PBEsol predicts that orthorhombic Sb3SeY4 in Pmm2 has an electronic density of states near the Fermi level (within about 0.2 eV) of 0.351 states/eV per atom.

rVV10 gives C4H11NO2Te in Pmn21 (at 6 GPa) a calculated E_gap of 1.83 eV.

HSE12s gives cubic LiNbPtZn in F-43m a calculated lowest direct bandgap of 1.290 eV and a reciprocal of the direction-averaged inverse hole effective mass of 0.265 m0.

PBEsol gives Föppl-structure lithium peroxide (+1.5% uniaxial strain along [1-100], other dimensions held) (remark: doubtful) a reciprocal of the direction-averaged inverse hole effective mass of 2.340 m0.

r2SCAN predicts that trigonal Al5C4Zr in P3m1 has an average volume per atom of 12.7 Å³/atom.

r²SCAN+D3(BJ) predicts that C12H18As2O5 in P1 (at 1.5 GPa) has an average electron effective mass of 1.42 m0.

HSE06+D3(BJ) predicts that monoclinic BrC5F2I2N in P2_1/c has a calculated lowest direct bandgap of 4.108 eV and a reciprocal of the direction-averaged inverse hole effective mass of 2.949 m0.

MS2 gives beta-CuCNS in R3m a calculated lowest direct bandgap of 2.485 eV. As measured, CuCNS (rhombohedral beta-CuCNS, R3m) has a smallest direct gap of 3.84 eV (film, UV-vis absorption).

HSE06 predicts that KAuTeSe2 in C2/c has a calculated lowest direct bandgap of 1.623 eV and a reciprocal of the direction-averaged inverse hole effective mass of 0.467 m0.

PET-OMAD-S (machine-learned potential) gives tetragonal ordered LuSe0.8S0.2 in I4/mmm a K_0 of 71 GPa.

rev-vdW-DF2 gives In3Se2S in P3m1 (remark: without LO-TO splitting) a maximum zone-center phonon frequency (no LO-TO splitting) of 263 1/cm.

HSE06+D3(BJ) predicts that triclinic C14H6Br2O2 in P-1 (at 2 GPa) has a calculated E_gap of 2.04 eV.

PBEsol gives Sc2Ir4SnGe in P4/nmm a single-crystal elastic constant C44 of 94.60 GPa, a Poisson's ratio (Hill) of 0.312, an isotropic aggregate V_P of 4.861 km s⁻¹, a transverse wave speed c_T in a polycrystalline solid of 2.541 km s⁻¹ and an elastic-constant Debye temperature T_D of 338.8 K.

PBEsol gives orthorhombic LaNi6Pt4Y in Immm (spins alternating (010) planes) an electronic density of states near the Fermi level (within about 0.4 eV) of 1.062 states/eV per atom, a DOS spin polarization near E_F of -11.22 %, a largest atomic spin magnetic moment of 0.195 μ_B and an energy with respect to the ferromagnetically initialized state of -0.33 meV per Ni atom.

PBEsol+DMFT gives tetragonal Ge4Ir3La2Rh in P-4m2 (at 20 GPa) a calculated E_gap of 0.00 eV.

r2SCAN predicts that rhombohedral Cr4V3 in R-3 (+1% uniaxial strain along [0001]) has an electronic density of states near the Fermi level (within about 0.4 eV) of 0.868 states/eV per atom, a strain energy per atom of 0.433 meV per atom and a tension-positive uniaxial stress of 1.004 GPa.